Calculated properties

LC-ωPBE predicts that ZnTiIrGa (F-43m) (on the lattice of MgTiIrGa) has a computed band gap of 4.5 eV. PET-OMat-S (machine-learned potential) predicts that ThCu2Sb2 (P-3m1) has a shear modulus (Hill average) of 23.30 GPa, a Young's modulus (Hill average) of 63.48 GPa, an elastic constant C11 of 150.3 GPa, an elastic constant C12 of 59.45 GPa, an elastic constant C13 of 42.95 GPa and an elastic constant C33 of 112.2 GPa. r2SCAN meta-GGA predicts that Pb2VI6 (C2/m) has a largest spin moment on one atom of 2.667 μB. r2SCAN meta-GGA gives Ba2ZnSeO6 (Fm-3m) a volume of 13 Å³/atom. r2SCAN meta-GGA gives ZrAl2MgO6 (P-3m1) (remark: doubtful) a mean electron mass of 5.05 m_e. Experiment gives BaS (Fm-3m) a band gap of 3.81 eV (NaCl structure, 2 K, indirect, X-Gamma). HSE06 hybrid DFT gives B1 BaS a computed band gap of 3.1 eV. DFT (PBEsol) predicts that Ni2YbSi2 (I4/mmm) has a lowest optical phonon at the zone centre (negative if imaginary) of 127.6 cm⁻¹. DFT (PBEsol) predicts that Li2Rb2TeSe (Imma) has a transverse speed of sound in a polycrystal of 1.804 km/s and an elastic Debye temperature of 194.8 K. Experiment gives Al2BaO4 (P63) an optical gap of 6.5 eV (roughly, at 10 K, by ultraviolet excitation spectroscopy, on a powder). HSE06 hybrid DFT predicts that Al2BaO4 (C2) (-2.4% uniaxial deformation along [001]) has a computed band gap of 5.9 eV. DD-r2SCANH+SOC predicts that Bi2Sb4O8Te (P-1) has a computed smallest direct gap of 2.401 eV. HISS predicts that ZnIrBa2N (P4/mmm) (-2% uniaxial deformation along [110]) has a volume of 25 Å³/atom. HSE06 hybrid DFT predicts that Mo2Ti3 (R-3m) (+2% (0001) biaxial strain, out-of-plane dimension fixed) has a lowest optical phonon at the zone centre (negative if imaginary) of 117.8 cm⁻¹. DFT (PBEsol) predicts that NbTaHfSi6 (P2) has a bulk modulus of 177 GPa. r2SCAN+rVV10 predicts that Nb2Ge (P4/nmm) has a volume of 17 Å³/atom. BEEF-vdW gives GaPt2Ca2 (Immm) (in the Ca2Pt2Sn lattice) a computed band gap of 0.0 eV. Measurements on unstrained TaS2 (2H, P63/mmc) find a highest zone-centre phonon of 400 cm⁻¹ (Raman spectroscopy). rev-vdW-DF2 gives TaS2 (R-3m) (+2.25% shear, axes [11-20] and [1-100]) (remark: without LO-TO splitting) a top optical phonon of 375 cm-1. PET-OMat-S (machine-learned potential) predicts that Rh4Pt3Ir (R-3m) (P = 4.5 GPa) has a lowest optical phonon at the zone centre (negative if imaginary) of 101.0 cm⁻¹. HSE06 hybrid DFT predicts that Zn2Cu4Ca (I4/mmm) has an energy of formation of -0.1 eV/atom. HISS gives AlMgBa4 (P4/mmm) a density of states within about 0.2 eV of the Fermi level of 0.677 states/eV per atom, a shear modulus (Hill average) of 10.57 GPa, a Young's modulus (Hill average) of 25.11 GPa, an elastic constant C11 of 30.09 GPa, an elastic constant C12 of 6.55 GPa and an elastic constant C13 of 7.59 GPa. BEEF-vdW predicts that Cu2CoSiSe4 (I-42m) (remark: not the ground state) has a volume of 22 Å³/atom. PET-OMAD-S (machine-learned potential) predicts that RuN2 (Pnnm) (+4.5% uniaxial strain along [001]) has a volume of 9 Å³/atom. DFT-LDA gives MgPb2SnS4 (C2/m) a computed smallest direct gap of 0.519 eV. HSE06 hybrid DFT predicts that InKSTe (Cc) has a mean distance from the K site to its 4 nearest neighbours of 3.361 Å. DFT (PBEsol) predicts that Mn2NiPt9 (P-3m1) (+2.4% biaxial strain in the (0001) plane) has a lattice constant a of 5.584 Å, a lattice constant c of 6.561 Å, a density of 18.04 g/cm³, a mean distance to the nearest neighbour of 2.706 Å, a shortest distance from Ni to its first shell of neighbours of 2.705 Å and a longest distance from Ni to its first shell of neighbours of 2.792 Å.